{"formula": "InGa2Sb3", "sg": "P3m1", "case": "Si substituting for Sb (next to 1 Ga and 3 In), 16.7% Si", "xc": "GGA-PBEsol", "lattice constant a [Å]": 4.357, "lattice constant c [Å]": 10.65, "mean distance from the doped site to its 4 nearest neighbours [Å]": 2.551, "change in volume per atom [%]": -4.582}
{"formula": "LiGaC", "sg": "F-43m", "xc": "GGA-PBEsol", "remark": "doubtful", "mean electronic relative permittivity": 8.682, "long-wavelength refractive index (mean over directions)": 2.947}
{"formula": "W3S4Se2", "sg": "Cm", "case": "2D sheet, 1 monolayer", "xc": "PBE+D3(BJ)", "mean distance to the nearest neighbour [Å]": 2.437, "height between the outermost atoms [Å]": 3.326, "lattice constant a [Å]": 3.201, "lattice constant b [Å]": 16.62}
{"formula": "GaAl5As5P", "sg": "Pmm2", "xc": "GGA-PBE", "volume [Å³ per atom]": 23}
{"formula": "Ge3Si3N8", "sg": "C2", "case": "In_Si center (site 1 of 2), 1-in-6 replacement", "xc": "GGA-PBEsol", "theoretical widest gap near the Fermi level [eV]": 2.232, "theoretical gap between filled and empty levels [eV]": 0.000}
{"formula": "BaSr3S6", "sg": "Imm2", "xc": "PBEsol+D3(BJ)", "remark": "doubtful", "mean electron effective mass [electron masses]": 0.52}
{"formula": "AsSbBrCl2I3", "case": "2D sheet", "xc": "MS2", "remark": "doubtful", "ionization potential [eV]": 7.0}
{"formula": "BaTi2As2O", "sg": "P4/mmm", "case": "neutral As_i center, supercell size: 24 atoms, reference: pure elements", "xc": "GGA-PBE", "formation energy [eV]": 1.6}
{"formula": "Hf2CSi", "sg": "Imm2", "case": "B_C center, 1-in-8 replacement", "xc": "GGA-PBEsol", "density of states within about 0.4 eV of the Fermi level [states/eV per atom]": 0.654}
{"formula": "Mg2ZnO3", "sg": "Immm", "case": "biaxially strained by +1.5% in the (001) plane ({110} in cubic notation)", "xc": "GGA-PBEsol", "lattice constant a [Å]": 3.041, "lattice constant b [Å]": 4.292, "lattice constant c [Å]": 8.895}
{"formula": "HfZr2N3", "sg": "P-3m1", "xc": "GGA-PBEsol", "density of states within about 0.4 eV of the Fermi level [states/eV per atom]": 0.307}
{"formula": "chalcopyrite MgSiP2", "xc": "PBEsol+D3(BJ)", "volume [Å³ per atom]": 20, "experiment": "volume 20.65 Å³/atom (diffraction)"}
{"formula": "hexagonal close-packed Lu (0001)", "case": "film thickness 16.4 Å", "xc": "GGA-PBE", "density of states within about 0.2 eV of the Fermi level [states/eV per atom]": 2.187}
{"formula": "NbMoN2 (11-20)", "sg": "P-6m2", "case": "film thickness 8.7 Å", "xc": "r²SCAN", "density of states within about 0.2 eV of the Fermi level [states/eV per atom]": 0.379}
{"formula": "corundum-type In2S3 (0001)", "case": "film thickness 11.9 Å", "xc": "HSE06", "ionization potential [eV]": 7.4}
{"formula": "In2AlAs2Sb (11-20)", "sg": "P3m1", "case": "film thickness 8.7 Å", "xc": "MACE-MPA-0 (machine-learned potential)", "surface energy [J/m²]": 0.5}
{"formula": "In2GaAlO6", "sg": "Cm", "case": "Cd_In center (4-fold site), 1-in-6 replacement", "xc": "GGA-PBEsol", "substitution energy [eV]": 2.9}
{"formula": "Sc2V", "sg": "P-6m2", "case": "(11-20) surface, 9.4 Å film", "xc": "GGA-PBEsol", "density of states within about 0.2 eV of the Fermi level [states/eV per atom]": 1.120, "spin polarisation near the Fermi level [%]": -31.68, "largest spin moment on one atom [μB]": 2.090}
{"formula": "LiI", "case": "(001)-oriented film, ~15 Å thick, outermost Li replaced by Ag", "xc": "HSE06@PBE", "ionization potential [eV]": 5.7}
{"formula": "InAlN2", "sg": "P3m1", "case": "(11-20) surface, 5.0 Å film", "xc": "PBE+D3(BJ)", "remark": "doubtful: it includes the strain energy of another functional's geometry", "surface energy [J/m²]": 1.8}
{"formula": "TaWS3Te", "sg": "P3m1", "case": "Ta-site vanadium, 1-in-4 replacement", "xc": "r2SCAN+D3(BJ)", "density of states within about 0.4 eV of the Fermi level [states/eV per atom]": 0.398}
{"formula": "LaPd2Al2 (1 0 0)", "sg": "P4/nmm", "case": "film thickness 8.8 Å", "xc": "GGA-PBEsol", "work function [eV]": 3.9}
{"formula": "Mg2Zn2S3Se", "sg": "P3m1", "case": "(11-20) surface, 7.9 Å film", "xc": "PBE0@PBE", "theoretical band gap [eV]": 4.5}
{"formula": "Sb6SeTe8", "sg": "P1", "case": "neutral V_Te center (site 5 of 8), 30 atoms per supercell", "xc": "B3LYP", "theoretical widest gap near the Fermi level [eV]": 0.793, "theoretical gap between filled and empty levels [eV]": 0.793}